DFT results

DFT-PBEsol run on orthorhombic ordered Ta0.5Nb0.5Sb (Imm2, orthorhombic), +1.6% (100) biaxial strain, out-of-plane dimension fixed finished: calculated electronic band gap = 0.00 eV
DFT-PBEsol run on GaSb-I, +1.5% biaxial strain parallel to (110) (remark: without LO-TO splitting) finished: highest-frequency Γ mode without LO–TO splitting = 221 cm^-1 [expt.: unstrained GaSb (zinc blende, F-43m): highest zone-centre phonon 225.6 cm⁻¹ (Raman scattering)]
DFT-PBEsol run on monoclinic ordered In0.25Ga0.25Al0.5N (Pm, monoclinic) finished: me* = 0.22 m₀
DFT-PBEsol run on monoclinic Ge5Sn (P2/m, monoclinic) finished: density of states within about 0.4 eV of the Fermi energy = 0.077 states/eV per atom